Within PBE+D3(BJ), GaTlSeTe in P$\bar{6}$m2 (remark: doubtful) is found to have a modulus of rigidity (Hill average) of 13.51 GPa, a Young's modulus E in the Hill approximation of 34.63 GPa, a c$_{11}$ of 58.59 GPa, a c$_{12}$ of 18.23 GPa, a c$_{13}$ of 11.96 GPa and a c$_{33}$ of 41.48 GPa.

Within PET-OMat-S (machine-learned potential), ordered AlAs$_{0.75}$Sb$_{0.25}$ in Amm2 (with the lattice vectors of Ga$_4$As$_3$Sb) is found to have a modulus of rigidity (Hill average) of 35.51 GPa, a Young's modulus E in the Hill approximation of 88.64 GPa, a ν$_H$ of 0.248, a polycrystalline longitudinal elastic wave velocity v$_l$ of 5.339 km/s, a polycrystalline shear wave velocity of 3.090 km/s and a Debye temperature Θ$_D$ from the average sound velocity of 347.6 K.

Within PET-OMAD-S (machine-learned potential), CdPb$_3$SSe$_3$ in R3m is found to have a modulus of rigidity (Hill average) of 20.94 GPa, a Young's modulus E in the Hill approximation of 55.67 GPa, a c$_{11}$ of 79.16 GPa, a c$_{12}$ of 39.68 GPa, a c$_{13}$ of 44.51 GPa and a c$_{33}$ of 73.23 GPa.

When WSe2 (P63/mmc) is measured, the Young's modulus is 258.6 GPa (monolayer). Within optB88-vdW, 2H-WSe2 in P63/mmc is found to have a modulus of rigidity (Hill average) of 37.02 GPa, a Young's modulus E in the Hill approximation of 89.94 GPa, a c$_{11}$ of 194.1 GPa, a c$_{12}$ of 46.07 GPa and a c$_{13}$ of 12.07 GPa.

When ZnS (phase not stated) is measured, the Young's modulus is 75 GPa (polycrystal, CVD). When ZnS (sphalerite, F-43m) is measured, the shear modulus is 31.5 GPa (298 K, isotropic average). Within MACE-MPA-0 (machine-learned potential), 4H-ZnS (P63mc (form 2) before relaxation) is found to have a modulus of rigidity (Hill average) of 30.82 GPa, a Young's modulus E in the Hill approximation of 80.56 GPa, a c$_{11}$ of 114.6 GPa, a c$_{12}$ of 55.93 GPa, a c$_{13}$ of 38.48 GPa and a c$_{33}$ of 131.4 GPa.

Experimentally, unstrained TiPbO3 (P4mm) has a Young's modulus of 81 GPa (298 K). Experimentally, unstrained TiPbO3 (cubic paraelectric, Pm-3m) has a C11 of 234 GPa (783 K) and a C44 of 62 GPa (783 K). cubic TiPbO$_3$ in Pm$\bar{3}$m (with the lattice vectors of BaTiO$_3$) was studied in PW91, where its modulus of rigidity (Hill average) equals 79.38 GPa, its Young's modulus E in the Hill approximation equals 201.1 GPa, its c$_{11}$ equals 230.0 GPa, its c$_{12}$ equals 100.4 GPa and its c$_{44}$ equals 90.90 GPa.

Within PET-MAD-S 1.6 (machine-learned potential), ordered Si$_{1.5}$Ge$_{0.5}$C in P3m1 is found to have a modulus of rigidity (Hill average) of 80.56 GPa, a Young's modulus E in the Hill approximation of 204.5 GPa, a c$_{11}$ of 238.8 GPa, a c$_{12}$ of 60.55 GPa, a c$_{13}$ of 113.2 GPa and a c$_{33}$ of 313.3 GPa.

CeNO$_4$ in I4$_1$/amd was studied in SevenNet-l3i5 (machine-learned potential), where its modulus of rigidity (Hill average) equals 27.68 GPa, its Young's modulus E in the Hill approximation equals 76.14 GPa, its c$_{11}$ equals 192.3 GPa, its c$_{12}$ equals 6.25 GPa, its c$_{13}$ equals 75.68 GPa and its c$_{33}$ equals 260.0 GPa.

As measured, BaF2 (Fm-3m) has a shear modulus of 25.5 GPa (298 K, ultrasonic pulse superposition), a Young's modulus of 66.8 GPa (298 K, Hill average of single-crystal elastic constants), a C11 of 91.1 GPa (single crystal, 300 K), a C12 of 41 GPa (frankdicksonite, single crystal, 298 K) and a C44 of 24.9 GPa (fluorite, single crystal). cubic BaF$_2$ was studied in DFT-PBE, where its modulus of rigidity (Hill average) equals 23.78 GPa, its Young's modulus E in the Hill approximation equals 62.18 GPa, its c$_{11}$ equals 86.69 GPa, its c$_{12}$ equals 37.47 GPa and its c$_{44}$ equals 23.24 GPa.

Within rigid-ion Morse (force field), TiSiO4 in F-43m is found to have a modulus of rigidity (Hill average) of 34.33 GPa, a Young's modulus E in the Hill approximation of 93.19 GPa, a c$_{11}$ of 132.8 GPa, a c$_{12}$ of 96.77 GPa, a c$_{44}$ of 52.78 GPa and a ν$_H$ of 0.357.

TaMnB4 in R3m was studied in MACE-MPA-0 (machine-learned potential), where its modulus of rigidity (Hill average) equals 187.3 GPa, its Young's modulus E in the Hill approximation equals 456.5 GPa, its c$_{11}$ equals 517.6 GPa, its c$_{12}$ equals 145.4 GPa, its c$_{13}$ equals 148.9 GPa and its c$_{33}$ equals 514.0 GPa.

zinc tin oxide (ZnSnO$_3$) in R32 was studied in rigid-ion Morse (force field), where its modulus of rigidity (Hill average) equals 75.70 GPa, its Young's modulus E in the Hill approximation equals 196.2 GPa, its c$_{11}$ equals 268.9 GPa, its c$_{12}$ equals 112.8 GPa, its c$_{13}$ equals 97.82 GPa and its c$_{33}$ equals 285.9 GPa.